optB86b-vdW run on CsPbCl2Br (P4/mbm), (101) surface, 9.4 Å film finished: computed VBM–CBM gap = 3.17 eV; vs measured: bulk CsPbCl2Br (alloy, Pnma): band gap 2.88 eV
HSE03 run on FeIr2Rh (I4/mmm) finished: computed VBM–CBM gap = 0.00 eV
r²SCAN run on β-H2CoO2 finished: computed VBM–CBM gap = 0.00 eV
HSE06 run on K2ScSbTe4 (P2/m) finished: computed VBM–CBM gap = 1.67 eV
HSE06 run on BaCu2P2 (P4/nmm), (100) surface, 6.3 Å film finished: computed VBM–CBM gap = 0.00 eV
HSE06 run on Si4As3NO2 (P1) finished: computed VBM–CBM gap = 2.09 eV
HSE06 run on Sc5BiSe4 (Immm), (001) surface, 9.7 Å film finished: computed VBM–CBM gap = 0.00 eV
HSE06 run on MnFeHfSi2 (I-4m2), (100) surface, 3.7 Å film finished: computed VBM–CBM gap = 0.00 eV